First-principles data

[DFT (PBEsol)] cubic niobium phosphide (NbP) (space group Fm-3m): mass density = 6.503 g/cm3, average nearest-neighbor distance = 2.510 Å, unit cell dimension a = 5.020 Å, shortest Nb nearest-neighbor distance = 2.510 Å [experiment: NbP (β, I41md): density = 6.48 g/cm³]
[DFT (PBEsol)] trigonal Ba1 K2 Mg1 O8 P2 (space group P-3m1), under biaxial strain of -1% in the (0001) plane: V/N = 12.9 Å³/atom
[PBE0@PBE] rhombohedral sodium niobium nitride (NaNbN2) (space group R-3m): calculated E_gap = 2.71 eV
[PET-OMat-S (machine-learned potential)] tetragonal lanthanum cobalt copper silicide (LaCoCuSi2) (space group I-4m2): lowest optical phonon frequency at Γ (imaginary shown as negative) = 123.4 cm⁻¹
[HSE06@PBE] NaMg4LaSb4 (space group P2/m), on the lattice of NaMg4LaBi4: calculated direct gap E_g,dir = 0.962 eV
[MACE-MPA-0 (machine-learned potential)] tetragonal Pt-Co-Ni compound PtCoNi6 (space group P4/mmm) (remark: without LO-TO splitting): highest-frequency Γ mode without LO–TO splitting = 254 cm⁻¹
[rev-vdW-DF2] bcc Fe: V/N = 11.1 Å³/atom [experiment: volume = 11.70 Å³/atom (8 K, diffraction)]
[PBE0] cubic potassium tantalum oxide (KTaO3) (space group Pm-3m), under biaxial strain of -2% in the (001) plane: calculated E_gap = 4.24 eV [experiment: unstrained KTaO3 (Pm-3m): band gap = 3.4 eV]
[DFT (PBEsol)] orthorhombic ordered Hf0.5Zr0.5SiO4 (space group C222): V/N = 11.3 Å³/atom
[DFT (PBEsol)] rhombohedral barium hafnium phosphide (BaHfP2) (space group R-3m), at p = 1.5 GPa: V/N = 23.1 Å³/atom
[DFT (r2SCAN)] rhombohedral ordered InP0.5As0.25Sb0.25 (space group R3m): lowest optical phonon frequency at Γ (imaginary shown as negative) = 32.22 cm⁻¹
[SevenNet-0 (machine-learned potential)] tetragonal lithium niobium selenide (Li2NbSe2) (space group P-4m2): V/N = 21.6 Å³/atom